Simulation summary

formula	symmetry	system	measured	method	remark	volume [Å³ per atom]
InGaBiAs	Pmm2	3 + 3 superlattice	-	PET-MAD-S 1.6 (machine-learned potential)	-	30.1
ZnCdSe2	R3m	1 + 1 superlattice	-	HSE06	-	26.0
orthorhombic TaTiRu2	Pccm	2:2 superlattice	-	r2SCAN	-	15.4
rhombohedral PdPtZn2O4	R-3m	1:1 superlattice	-	r2SCAN	-	11.5
orthorhombic SnSb	Pmma	1:1 superlattice	SnSb (Fm-3m): volume = 28.79 Å³/atom (diffraction)	LDA	-	27.1
orthorhombic WIrCo2	Amm2	-	-	MACE-MPA-0 (machine-learned potential)	-	12.8
hexagonal MnB2	P6/mmm	-	volume = 7.93 Å³/atom (diffraction)	LDA	not the ground state	7.1
trigonal Y2CuAgO4	P-3m1	2:2 superlattice	-	PBEsol	-	15.6